Calculated properties

| Crystal | Symmetry | Case | observed | Method | Remark | Result |
|---|---|---|---|---|---|---|
| ordered Ga₀.₅Al₀.₅N | P3m1 | - | - | r2SCAN meta-GGA | - | electron band mass 0.24 m0 |
| Ba₂ZrSnO₆ | P4/mmm | - | - | SevenNet-l3i5+D3(BJ) (machine-learned potential) | - | elastic constant C44 85.82 GPa |
| δ-tungsten mononitride | P6̄m2 | - | volume 10.23 Å³/atom (diffraction) | DFT (PBEsol) | - | volume per atom 10.1 Å³/atom |
| KNaNiF₄ | Fmm2 | under an applied pressure of 2.5 GPa | - | r2SCAN meta-GGA | - | highest spin magnetic moment among all atomic sites 1.707 μB |
| disodium telluride | P6₃/mmc | under an applied pressure of 0.5 GPa | - | DFT (PBE) | - | bulk modulus B 23 GPa |
| lithium gallium oxide | P6₃/mmc | - | LiGaO2 (orthorhombic, Pna21): band gap 5.6 eV | r2SCANh | - | calculated VBM–CBM gap 3.97 eV |
| Pd₃CuSn₄ | P3̄m1 | same cell size and shape as Au₃CuSn₄ | - | PET-OMat-S (machine-learned potential) | without LO-TO splitting | highest optical phonon frequency at Γ 189 1/cm |
| tetradymite-type Sb₂SeTe₂ | R3̄m | under biaxial strain of +1.5% in the (0001) plane, other dimensions fixed | unstrained Sb2SeTe2 (rhombohedral tetradymite-type, R-3m): highest zone-centre phonon 168 cm⁻¹ (300 K, polarised micro-Raman) | DFT-LDA | without LO-TO splitting | highest optical phonon frequency at Γ 177 1/cm |
| Ti₃Hf₂C₂N₃ | R3m | biaxial ε∥ = -2.4%, (0001) plane | - | PET-OMat-S (machine-learned potential) | - | E_strained − E_unstrained 21.55 meV per atom; ⟨σ∥⟩ (tension positive) -13.69 GPa |
| TiSn₂SiO₈ | C2/m | - | - | MACE-MPA-0 (machine-learned potential) | without LO-TO splitting | highest optical phonon frequency at Γ 777 1/cm |
| Pt₂HgTe₃ | P3̄m1 | biaxial ε∥ = -2%, (0001) plane | - | DFT (PBEsol) | - | volume per atom 23.8 Å³/atom |
| hcp Ru | P63/mmc | +1.5% biaxial strain in the (10-10) plane | - | EAM (force field) | - | E_strained − E_unstrained 5.175 meV per atom; ⟨σ∥⟩ (tension positive) 3.874 GPa |
| Ca6V3FeO12 | R32 | - | - | PBE+U | - | magnetic moment per atom 0.41 μB per atom |
| Ge₂OF₅ | C2/m | - | - | DFT-LDA | - | wavenumber of the lowest-lying optical phonon at the Brillouin zone centre (negative if imaginary) 41.99 1/cm |
| ordered Cs₀.₅K₀.₅Cl | Cmcm | - | - | PET-MAD-S 1.6 (machine-learned potential) | - | Voigt–Reuss–Hill shear modulus 7.33 GPa; aggregate Young's modulus Y (VRH) 19.01 GPa; Hill-averaged Poisson ratio 0.297; polycrystalline longitudinal elastic wave velocity vl 3.003 km/s; transverse acoustic velocity vT in polycrystalline form 1.615 km/s; elastic-constant Debye temperature TD 162.7 K |
| ordered Sc₀.₅Ga₀.₅N | I4₁/amd | - | - | MACE-MPA-0 (machine-learned potential) | - | total-energy difference E − E_R3̄m 25.61 meV per atom |